Computed values

[linear response in PBEsol] La3Bi (Pm-3m): λ = 0.93
[r2SCAN with spin-orbit coupling] NaCaLaH6 (P-6): r²SCAN spin-splitting energy ΔE at the CBM = 18 meV, r2SCAN spin splitting at the valence band maximum = 0.000 meV, valence-band-edge Rashba constant calculated with r²SCAN = 0.02 eV Å, ΔE_valley (VBM, r2SCAN) = 0.000 meV
[r2SCAN+rVV10] α-palladium chloride: average volume per atom = 23.9 Å^3/atom [experimental value: volume = 23.33 Å³/atom (diffraction)]
[r2SCAN+rVV10] K2NiF4-type Rb2MgF4 (I4/mmm): ΔH_f = -3.42 eV per atom
[r2SCAN+rVV10] TiAuCd6 (P4/nmm): average volume per atom = 20.0 Å^3/atom
[r2SCAN] Ta2MoTc (Fm-3m): electrical resistivity of a square nanowire 8 nm wide at 300 K (r2SCAN) = 15.6 uOhm cm
[r2SCAN] molybdenum(VI) oxide (MoO3) (Cc): r2SCAN high-frequency relative permittivity = 5.26 [experimental value: MoO3 (Pnma): electronic permittivity = 5 (300 K, average over directions)]
[HSE06] cesium antimony iodide (Cs3Sb2I9) (R3m): calculated minimum vertical gap between the valence and conduction bands = 2.49 eV
[r2SCAN] YSb3 (Pm-3m): spectral width of the hyperbolic region = 0.00 eV, chroma √(a*² + b*²) = 5, CIELAB L* = 89, a* (CIE 1976 L*a*b*) = 0.00, b* color value (+ yellow, − blue) = 5, smallest eigenvalue of the plasma frequency tensor = 7.64 eV
[r2SCAN] Lu3MgPd4 (Im-3m): ΔH_f = -0.86 eV per atom
[r2SCAN] LaOS (Cmce): K_0 = 93 GPa
[HSE06] YTiO3Cl (C2/m): calculated energy band gap = 4.92 eV
[time-dependent r2SCAN] Os2AlSi (Pmma): energy of the dominant peak in the electron energy-loss spectrum from time-dependent DFT = 25.1 eV
[a learned potential, Reuss's bound at 300 K, on a structure that the potential relaxed and DFT didn't] W2Te3O15 (R-3c): Reuss-averaged bulk modulus B_R at 300 K (ML potential) = 81.1 GPa
[r2SCAN with independent particles and HSE06's gap] Na3Hg6Sn4F23 (P1): high-frequency dielectric constant ε_∞ in the independent-particle approximation = 3.22, polarization anisotropy of the absorption onset = 0.01 eV, photovoltaic efficiency limit for an absorber thickness of 500 nm = 1.7 %, α at λ = 589 nm = 0.00 per μm
[PBEsol with the coupling to phonons] LiAg2Ge (Fm-3m): γ = 3.29 mJ/(mol K²)
[r2SCAN] Zr6TcSb2 (P-62m): highest magnetic moment on any atom = 0.11 μ_B, magnetization = 0.03 T, spin polarization ratio at the Fermi energy (absolute value) = 34 %
[r2SCAN] Th2AlH4 (I4/m): calculated energy band gap = 0.00 eV
[r2SCAN] thulium dihydride (TmH2) (Fm-3m): ρ_calc = 8.78 g/cm3, total DOS at the Fermi energy = 0.19 per eV per atom [experimental value: density = 8.61 g/cm³ (fluorite)]
[r2SCAN] UW4C4 (P4/m) (remark: the magnetic order is undecided): magnetization M = 0.01 μB/atom
[DD-RSH-CAM with spin-orbit coupling] NaPbSeBr (P4/nmm): calculated smallest vertical gap relative to the band gap E_g, both from DD-RSH-CAM = 0.00 eV
[HSE06] Ba2PbWO6 (R-3): magnetization M = 0.00 μB/atom
[HSE06] Rb2TlLuF6 (Fm-3m): calculated energy band gap = 5.73 eV
[phonons alone in r2SCAN, at 300 K] La2Ir2Br (P-6m2): electron mean free path λ at 300 K (r2SCAN) = 2.6 nm